Crystal  Space group  System  Functional  Remark  Result  observed
MnFe7  I4/mmm, tetragonal  -  DFT-r2SCAN  doubtful  length of lattice vector a 4.017 Å; lattice constant c 11.42 Å  -
Pt2AgCuAl4  Pmm2  -  DFT-r2SCAN  -  length of lattice vector a 3.853 Å; lattice constant b 3.878 Å; lattice constant c 7.907 Å  -
Ti3Ge  Pm-3n  -  DFT-r2SCAN  -  length of lattice vector a 5.033 Å  -
Ca2Pd3Si  R-3m, rhombohedral  Ga-for-Si substitution, 1 in 4  DFT-r2SCAN  -  length of lattice vector a 5.607 Å; lattice constant c 12.11 Å; doped-site bond distance d_avg, averaged over the 6 nearest neighbours 2.636 Å; relative change in volume per atom 0.752 %  -
Ge3N4  I4_1/amd, tetragonal  Mn-for-Ge substitution (6-fold site), 1 in 12  DFT-r2SCAN  -  length of lattice vector a 5.811 Å; lattice constant c 8.211 Å; doped-site bond distance d_avg, averaged over the 6 nearest neighbours 1.987 Å; relative change in volume per atom -0.297 %  -
Y2AuZn3Ga4  C222  Al substituting for Ga (site 1 of 3), 1 in 12  DFT-r2SCAN  -  length of lattice vector a 5.853 Å; lattice constant b 5.858 Å; lattice constant c 10.68 Å; doped-site bond distance d_avg, averaged over the 4 nearest neighbours 2.539 Å; relative change in volume per atom -0.022 %  -
Sc3Cu4Sn2  P31m  Fe substituting for Cu (9-fold site), 1 in 12  DFT-r2SCAN  -  length of lattice vector a 6.662 Å; lattice constant c 4.181 Å; doped-site bond distance d_avg, averaged over the 9 nearest neighbours 2.597 Å; relative change in volume per atom 0.316 %  -
MgTiNb2O8  C2, monoclinic  -  DFT-r2SCAN  -  length of lattice vector a 6.544 Å; lattice constant b 10.66 Å; lattice constant c 4.848 Å  -
InSnSb  P3m1  Ga substituting for Sn, 16.7% Ga  DFT-r2SCAN  -  length of lattice vector a 4.328 Å; lattice constant c 5.381 Å; doped-site bond distance d_avg, averaged over the 6 nearest neighbours 2.936 Å; relative change in volume per atom -1.514 %  -
Y2Te3  Fddd, orthorhombic  -  DFT-r2SCAN  -  length of lattice vector a 8.770 Å; lattice constant b 12.34 Å; lattice constant c 26.19 Å  -
NbW2MoB4  Amm2, orthorhombic  C-for-B substitution (site 1 of 3), 1 in 12  DFT-r2SCAN  -  length of lattice vector a 6.196 Å; lattice constant b 3.191 Å; lattice constant c 8.521 Å; doped-site bond distance d_avg, averaged over the 2 nearest neighbours 1.856 Å; relative change in volume per atom -0.522 %  -
1T-SiTe2  P-3m1  -  r2SCAN+D3(BJ)  -  length of lattice vector a 3.780 Å; lattice constant c 6.735 Å  -
Ag2Cr2SiS6  C2/m, monoclinic  -  DFT-r2SCAN  not the ground state  length of lattice vector a 5.998 Å; lattice constant b 10.37 Å; lattice constant c 7.177 Å; density ρ 4.044 g/cm3; ⟨d_NN⟩ 2.332 Å; cell angle beta (conventional cell) 96.50 °  -
Fe2Co3Pt2Ni  C2, monoclinic  Li-for-Ni substitution, 1 in 4  DFT-PBEsol  -  length of lattice vector a 5.163 Å; lattice constant b 5.166 Å; lattice constant c 7.620 Å; doped-site bond distance d_avg, averaged over the 12 nearest neighbours 2.587 Å; relative change in volume per atom 0.159 %  -
MgPb3S4  C2/m  P substituting for S (site 4 of 5), 1 in 24  DFT-PBEsol  -  length of lattice vector a 6.976 Å; lattice constant b 4.018 Å; lattice constant c 26.98 Å; doped-site bond distance d_avg, averaged over the 6 nearest neighbours 2.779 Å; relative change in volume per atom -0.100 %  -
PdNiSn2  P-3m1, trigonal  -  DFT-r2SCAN  -  length of lattice vector a 4.017 Å; lattice constant c 5.304 Å; density ρ 9.017 g/cm3; ⟨d_NN⟩ 2.622 Å; separation of the closest pair of atoms 2.612 Å  -
Nb3Sb  Pm-3n  -  DFT-r2SCAN  -  length of lattice vector a 5.278 Å  a = 5.262 Å (A15)
MgP2  P4_32_12, tetragonal  Sb-for-P substitution (site 1 of 2), 1 in 32  DFT-r2SCAN  -  length of lattice vector a 5.339 Å; lattice constant c 19.69 Å; doped-site bond distance d_avg, averaged over the 2 nearest neighbours 2.489 Å; relative change in volume per atom 1.335 %  -
ZnSiO3  Ibam, orthorhombic  Fe-for-Si substitution, 1 in 8  DFT-HSE06  -  length of lattice vector a 9.355 Å; lattice constant b 11.01 Å; lattice constant c 5.515 Å; doped-site bond distance d_avg, averaged over the 4 nearest neighbours 1.768 Å; relative change in volume per atom 1.297 %  -
chalcopyrite AgGaS2  I-42d, tetragonal  Ti-for-Ag substitution, 1 in 8  DFT-r2SCAN  -  length of lattice vector a 5.740 Å; doped-site bond distance d_avg, averaged over the 4 nearest neighbours 2.472 Å; relative change in volume per atom 0.911 %  -
MgSc2MnO6  R-3, rhombohedral  Cu-for-Mg substitution, 1 in 4  DFT-r2SCAN  doubtful  length of lattice vector a 5.265 Å; lattice constant c 13.16 Å; doped-site bond distance d_avg, averaged over the 6 nearest neighbours 2.063 Å; relative change in volume per atom 0.029 %  -
FeNi6Ga  P4/mmm, tetragonal  -  DFT-r2SCAN  -  length of lattice vector a 3.533 Å; lattice constant c 7.035 Å  -
SrY2O4  Fd-3m, cubic  -  DFT-HSE06  -  length of lattice vector a 9.762 Å; density ρ 4.704 g/cm3; ⟨d_NN⟩ 2.303 Å; Sr–neighbour distance averaged over the 4 closest atoms 2.403 Å  SrY2O4 (Pnma): density = 5.28 g/cm³ (ceramic, 298 K, bulk density of sintered sample, 98.8% dense)
Mn3Co3Si2  R3m, rhombohedral  -  DFT-r2SCAN  -  length of lattice vector a 4.024 Å; lattice constant c 19.96 Å; density ρ 7.079 g/cm3; ⟨d_NN⟩ 2.417 Å; separation of the closest pair of atoms 2.361 Å  -
KRhO2  R-3m, rhombohedral  -  DFT-HSE06  -  length of lattice vector a 3.173 Å; lattice constant c 17.24 Å  -
ZrInSeS  R3m, rhombohedral  W-for-Zr substitution, 1 in 7  DFT-PBEsol  -  length of lattice vector a 3.544 Å; lattice constant c 24.64 Å; doped-site bond distance d_avg, averaged over the 6 nearest neighbours 2.539 Å; relative change in volume per atom -1.206 %  -
Ba2VN3  Cmce, orthorhombic  As-for-N substitution (site 2 of 3), 1 in 12  DFT-r2SCAN  -  length of lattice vector a 5.929 Å; lattice constant b 11.89 Å; lattice constant c 13.40 Å; average nearest-neighbor distance at the doped site 2.350 Å; relative change in volume per atom 6.712 %  -
MgCuSnS4  Imma, orthorhombic  -  DFT-r2SCAN  -  length of lattice vector a 7.235 Å; lattice constant b 7.449 Å; lattice constant c 10.31 Å  -
SrGeP2  I-42d, tetragonal  Ba-for-Sr substitution, 1 in 8  DFT-r2SCAN  -  length of lattice vector a 6.991 Å; lattice constant c 8.034 Å; doped-site bond distance d_avg, averaged over the 4 nearest neighbours 3.162 Å; relative change in volume per atom 0.947 %  -
Ag5Cu  P-3m1, trigonal  -  DFT-r2SCAN  -  length of lattice vector a 2.874 Å; lattice constant c 13.75 Å; density ρ 10.18 g/cm3; ⟨d_NN⟩ 2.777 Å; separation of the closest pair of atoms 2.681 Å  -
Ni2Ge  P6_3/mmc, hexagonal  Bi-for-Ge substitution, 1 in 12  DFT-r2SCAN  -  length of lattice vector a 4.016 Å; lattice constant c 5.074 Å; doped-site bond distance d_avg, averaged over the 11 nearest neighbours 2.630 Å; relative change in volume per atom 2.641 %  -
MgB4  Pnma, orthorhombic  -  DFT-r2SCAN  -  length of lattice vector a 5.482 Å; lattice constant b 4.380 Å; lattice constant c 7.400 Å  a = 5.464, b = 4.428, c = 7.472 Å (diffraction, on the paper's own axes)